First-principles data

InBSb2 in R3m, no. 160
functional: RPBE+D3
density of states N(E) averaged over approximately EF ± 0.2 eV: 0.201 states/eV per atom
average Fermi velocity: 4.408 10⁵ m/s

Heusler AlCu2Zr
functional: WC
density of states N(E) averaged over approximately EF ± 0.2 eV: 0.317 states/eV per atom
average Fermi velocity: 7.092 10⁵ m/s

PtLi2 in P6/mmm, no. 191
functional: r²SCAN
remark: doubtful
density of states N(E) averaged over approximately EF ± 0.2 eV: 0.218 states/eV per atom

Si5Ge3Sn2 in R3m, no. 160, +1.2% [0001] uniaxial strain
functional: PBEsol
density of states N(E) averaged over approximately EF ± 0.2 eV: 0.064 states/eV per atom
strain energy per atom: 1.346 meV per atom
uniaxial tensile stress (negative in compression): 1.584 GPa

WVC2 in Pmm2, no. 25, -3% (001) biaxial strain
functional: r²SCAN
density of states N(E) averaged over approximately EF ± 0.2 eV: 0.631 states/eV per atom
average Fermi velocity: 3.228 10⁵ m/s
strain energy per atom: 44.83 meV per atom
average in-plane stress (σxx + σyy)/2 (tensile > 0): -25.33 GPa

NbW2Ta in F-43m, no. 216, using the TaW2Mo cell parameters
functional: r²SCAN
density of states N(E) averaged over approximately EF ± 0.2 eV: 0.646 states/eV per atom
average Fermi velocity: 7.232 10⁵ m/s

YSc in R-3m, no. 166
functional: r²SCAN
density of states N(E) averaged over approximately EF ± 0.2 eV: 1.673 states/eV per atom
average Fermi velocity: 2.752 10⁵ m/s

SnCa4As in I4mm, no. 107
functional: PBE+D3
density of states N(E) averaged over approximately EF ± 0.2 eV: 0.923 states/eV per atom

Cu (copper) in Fm-3m, no. 225
functional: PBE
density of states N(E) averaged over approximately EF ± 0.2 eV: 0.296 states/eV per atom
average Fermi velocity: 10.94 10⁵ m/s

TbYNi4 in F-43m, +2% biaxial strain in the (001) plane
functional: PBEsol
density of states N(E) averaged over approximately EF ± 0.2 eV: 1.738 states/eV per atom
spin polarization around the Fermi energy: -72.23 %
highest spin magnetic moment among all atomic sites: 5.778 μB
strain energy per atom: 5.655 meV per atom
average in-plane stress (σxx + σyy)/2 (tensile > 0): 2.990 GPa

AuLa in Cmcm, no. 63, strained +4.5% in shear between [100] and [001]
functional: r²SCAN
density of states N(E) averaged over approximately EF ± 0.2 eV: 0.674 states/eV per atom
average Fermi velocity: 4.782 10⁵ m/s
strain energy per atom: 4.393 meV per atom
shear stress: 1.215 GPa

Mn3Sn in I4/mmm, +3.6% biaxial strain in the (001) plane
functional: PBEsol
density of states N(E) averaged over approximately EF ± 0.2 eV: 0.667 states/eV per atom
average Fermi velocity: 2.540 10⁵ m/s
spin polarization around the Fermi energy: -58.27 %
highest spin magnetic moment among all atomic sites: 3.199 μB
strain energy per atom: 21.55 meV per atom
average in-plane stress (σxx + σyy)/2 (tensile > 0): 6.599 GPa
experimental value: unstrained Mn3Sn (P63/mmc): ordered moment 3 μB (for Mn, by neutron diffraction)

BiFeSrBaSe6 in F-43m, no. 216
functional: r²SCAN
density of states N(E) averaged over approximately EF ± 0.2 eV: 0.542 states/eV per atom
spin polarization around the Fermi energy: 30.01 %
highest spin magnetic moment among all atomic sites: 3.268 μB

AgGaSSe, sheet
functional: r²SCAN+D3(BJ)
density of states N(E) averaged over approximately EF ± 0.2 eV: 0.698 states/eV per atom

CdTe (cadmium telluride) in P63/mmc, no. 194
functional: PBE
remark: doubtful
density of states N(E) averaged over approximately EF ± 0.2 eV: 0.208 states/eV per atom

ReMoS4 in P-6m2, no. 187
functional: vdW-DF
density of states N(E) averaged over approximately EF ± 0.2 eV: 0.588 states/eV per atom

Pt3IrSi4 in Pm, no. 6, +2.4% (010) biaxial strain
functional: PBE
density of states N(E) averaged over approximately EF ± 0.2 eV: 0.254 states/eV per atom
strain energy per atom: 13.35 meV per atom
average in-plane stress (σxx + σyy)/2 (tensile > 0): 5.451 GPa

ZrBrCl in P4/nmm, no. 129
functional: optB86b-vdW
density of states N(E) averaged over approximately EF ± 0.2 eV: 1.565 states/eV per atom

Bi2CSe in Cm, no. 8
functional: PBEsol
density of states N(E) averaged over approximately EF ± 0.2 eV: 0.116 states/eV per atom

BaSi2 (barium disilicide) in P6/mmm, no. 191
functional: rSCAN
density of states N(E) averaged over approximately EF ± 0.2 eV: 0.628 states/eV per atom
average Fermi velocity: 5.666 10⁵ m/s

MoHfS4 in Pm, no. 6
functional: LDA
density of states N(E) averaged over approximately EF ± 0.2 eV: 0.543 states/eV per atom

Pd2V2GeSi3 in Pm
functional: r²SCAN+rVV10
remark: doubtful
density of states N(E) averaged over approximately EF ± 0.2 eV: 0.289 states/eV per atom

ZrHfN2 in P4/mmm, no. 123, P = 9 GPa
functional: rSCAN
density of states N(E) averaged over approximately EF ± 0.2 eV: 0.293 states/eV per atom
average Fermi velocity: 10.55 10⁵ m/s

VMoSi4 in C2/m
functional: r²SCAN
density of states N(E) averaged over approximately EF ± 0.2 eV: 0.333 states/eV per atom